First-principles data

δ-BiB3O6 by r²SCAN → high-frequency dielectric constant ε∞ (r2SCAN) 4.17 [observed: BiB3O6 (monoclinic, C2): electronic permittivity = 2.9 (single crystal, along b, 300 K, polarized IR reflectivity)]
LiLa2CoO6 (space group R-3) by r²SCAN → modulus of rigidity (G) 47 GPa, tensile modulus 127 GPa
Rb2CdO2 (space group P2_1/c, no. 14) by r²SCAN → mass density 4.94 g/cc, ΔE vs. competing phases 38 meV/atom, cohesive energy (E_coh) 2.86 eV atom⁻¹
W9PoO30 (space group P-1, no. 2), element: O by r2SCAN+U → surface V_O formation energy -0.19 eV
RhPtSiAs (space group Pmn21) by r²SCAN → magnetic moment per atom 0.00 Bohr magnetons per atom
CuZnTeI (space group R3m) by HSE06 → calculated band gap Eg 2.46 eV
CaMgSe2 (space group R-3m), carriers: holes by HSE06 with spin-orbit coupling where it matters, at 300 K → HSE06 hole DOS mass 0.66 m₀
Sc3SbTe (space group P4/nmm) by r2SCAN, with faces that a learned potential relaxed and DFT didn't → nanoparticle formation energy ΔEf at a size of 5 nm, using slab models relaxed only with a machine-learned interatomic potential -0.897 eV atom⁻¹
Co2RuAl3 (space group P-3m1, no. 164) by r²SCAN → E_form -0.61 eV atom⁻¹
GdNb15C16 (space group Im-3m, no. 229) by r²SCAN → bulk modulus B0 294 GPa
Na7Mg8CdOF23(010) (space group Pm, no. 6), a different cut by r²SCAN → specific surface energy 0.66 J/m^2
HgBe4Te5 (space group P-4m2), interstitial H by the study of a defect (r2SCAN+rVV10, against HSE06's band edges) → defect formation energy (DFE) with EF at the center of the band gap, under defect-favoring growth conditions 1.10 eV
Ti3CuAu2 (space group P2_1/m, no. 11) by r²SCAN → bulk modulus B0 143 GPa
Cs2La6Au3Te12 (space group Cmcm) by r²SCAN → magnetic moment per atom 0.00 Bohr magnetons per atom
La2ThHfO7 (space group Cmcm, no. 63) by r2SCAN+rVV10 → modulus of rigidity (G) 81 GPa, tensile modulus 210 GPa
MgPdPtPb (space group Cmcm, no. 63) by PBEsol → cell volume per atom 18.1 Å3/atom